First-principles data

crystal	symmetry	system	method	remark	result	measured
rubidium	Im-3m, #229	-	rev-vdW-DF2	-	calculated band gap Eg 0.00 eV	band gap 0 eV (a metal, no gap)
manganese(II) bromide	C2/m, #12	under biaxial strain of +1.6% in the (001) plane	DFT-LDA	doubtful	hole conductivity effective mass (directional harmonic mean) 1.483 m_0	-
Ti2Ru3RhAl2	P4/mmm	-	PET-OMAD-S (machine-learned potential)	-	V/N 13.7 Å³ per atom	-
GaBAsSb	R3m	-	PET-OMat-S (machine-learned potential)	without LO-TO splitting	highest-frequency Γ mode without LO–TO splitting 667 cm⁻¹	-
Cr2NiMnO6	R3, #146	-	PBE+U	-	V/N 10.1 Å³ per atom	-
WSSe	-	two-dimensional structure, isotropic in-plane strain of +1%	GGA-PBEsol	-	strain energy Es 2.833 meV/atom; mean normal membrane stress (tension positive) 1.627 N/m	-
Si2N2O	Cmc21	+0.5% biaxial strain in the (001) plane	revPBE+D3(BJ)	-	strain energy Es 0.415 meV/atom; average of the two in-plane principal stresses (tension taken as positive) 1.135 GPa	-
InBNAs	P3m1, #156	-	GGA-PBEsol	without LO-TO splitting	highest-frequency Γ mode without LO–TO splitting 914 cm⁻¹	-
Pb2SSe	R-3m, #166	under biaxial strain of +3% in the (11-20) plane	HSE	-	calculated minimum direct band gap 0.995 eV	unstrained PbS0.5Se0.5 (alloy, Fm-3m): band gap 0.33 eV (300 K)
AlGa2PAs2	Pm, #6	under biaxial strain of -2% in the (001) plane	GGA-PBEsol	-	unit-cell parameter a 6.713 Å; unit-cell edge length b 3.880 Å; lattice constant c 9.788 Å; density ρ 4.523 g/cm^3; average nearest-neighbour interatomic distance 2.383 Å; shortest Al–neighbor distance in the first coordination shell 2.369 Å	-
TiZr2GeO8	Cm, #8	under biaxial strain of +3% in the (100) plane, other dimensions fixed	r²SCAN	-	strain energy Es 21.68 meV/atom; average of the two in-plane principal stresses (tension taken as positive) 8.530 GPa	-
B4AsSb3	Amm2, #38	-	HSE	-	calculated minimum direct band gap 1.265 eV	-
alpha-germanium nitride	-	-	PET-OMAD-S (machine-learned potential)	-	V/N 12.4 Å³ per atom	-
Co4Nb2TaTi	Amm2, #38	+1.6% strain applied along the [001] axis	r²SCAN	-	V/N 13.7 Å³ per atom	-
rhodplumsite (Pb2Rh3S2)	-	under biaxial strain of -1% in the (0001) plane	GGA-PBEsol	-	V/N 18.3 Å³ per atom	-
In3NPAs	P3m1, #156	-	PET-OMat-S (machine-learned potential)	-	Hill shear modulus 26.90 GPa; Hill-averaged Young's modulus 70.63 GPa; C11 96.85 GPa; C12 42.51 GPa; C13 41.05 GPa; C33 126.0 GPa	-
B2AlAsSb2	P3m1, #156	-	PBE+D3(BJ)	-	V/N 19.5 Å³ per atom	-
Ti2BiKO6	I-42m, #121	-	r2SCAN+rVV10	-	formation energy from the elements -2.67 eV/atom	-
magnesium silicon nitride	R-3m, #166	-	SevenNet-0 (machine-learned potential)	-	formation energy from the elements -0.94 eV/atom	-
GeSb2SeTe3	-	two-dimensional structure, isotropic in-plane strain of -0.5%	GGA-PBE	-	calculated band gap Eg 0.33 eV	-
Fe2LaGe2	I4/mmm, #139	-	r²SCAN	-	V/N 17.1 Å³ per atom	-
ZnMn	Pm-3m, #221	-	DFT-LDA	not the ground state	density ρ 8.178 g/cm^3; average nearest-neighbour interatomic distance 2.513 Å; unit-cell parameter a 2.902 Å; average distance from the Zn site to its 8 nearest neighbors 2.513 Å	-
hexagonal delafossite CuScO2	-	at 3 GPa	LDA (VWN)	doubtful	hole conductivity effective mass (directional harmonic mean) 2.092 m_0	-
Ca5Mn4O9	Cm	-	PBE+U	-	V/N 12.8 Å³ per atom	-
rhombohedral cesium germanium bromide	-	-	PET-OMAD-S (machine-learned potential)	-	bulk modulus K 14 GPa	-
SiGe	P3m1, #156	at 4 GPa	Tersoff (force field)	without LO-TO splitting	highest-frequency Γ mode without LO–TO splitting 538 cm⁻¹	Si0.5Ge0.5 (diamond-type random alloy, Fd-3m): highest zone-centre phonon 490 cm⁻¹ (film, 300 K, Raman scattering)
AlCo2CuO4	C2/m, #12	under biaxial strain of +2% in the (001) plane	PET-OMat-S (machine-learned potential)	-	V/N 10.4 Å³ per atom	-
Au3Cu	Pm-3m, #221	-	EAM (force field)	-	Hill shear modulus 37.80 GPa; Hill-averaged Young's modulus 105.0 GPa; C11 185.5 GPa; C12 143.3 GPa; C44 55.83 GPa; Poisson's ratio (Voigt–Reuss–Hill average) 0.389	-
NiPtSi2	Pmc21, #26	under biaxial strain of +3% in the (100) plane	GGA-PBE	-	calculated band gap Eg 0.00 eV	-
antiperovskite InSc3N	Pm-3m, #221	under biaxial strain of -4.5% in the (001) plane, other dimensions fixed	GGA-PBEsol	-	frequency of the lowest Γ-point optical mode (negative values denote imaginary frequencies) 170.8 cm⁻¹	-
WMnSrBaO6	F-43m, #216	at 8 GPa	GGA-PBEsol	doubtful: the k-mesh, or the interpolation on it, may be too coarse	net magnetization 0.28 μB/atom	-
BaSe3	P-421m	+1.5% uniaxial strain along [100]	HSE	-	calculated minimum direct band gap 1.785 eV	unstrained BaSe3 (P-421m): smallest direct gap 1.7 eV (powder, optical absorption edge)